First-principles data

Ni (Fm-3m)
functional: GGA-PBEsol
density of states within about 0.2 eV of the Fermi level: 1.714 states/eV per atom
mean Fermi velocity: 2.814 10⁵ m/s
spin polarisation near the Fermi level: -79.55 %
largest spin moment on one atom: 0.695 μB
experiment: ordered moment 0.62 μB (for Ni, neutron scattering)

trigonal CdZnSSe (No. 156), (0001) in-plane biaxial strain of +1%
functional: PBEsol+U
energy relative to the unstrained cell: 1.354 meV/atom
mean in-plane stress, positive in tension: 0.974 GPa

orthorhombic ScPb2TaO6 (No. 25), under uniaxial strain of +1% in the [001] direction
functional: HSEsol
theoretical band gap: 3.63 eV

orthorhombic NbMoO5 (No. 38), (001) in-plane biaxial strain of -2.25%
functional: CHGNet 0.3.0 (machine-learned potential)
energy relative to the unstrained cell: 14.47 meV/atom
mean in-plane stress, positive in tension: -7.400 GPa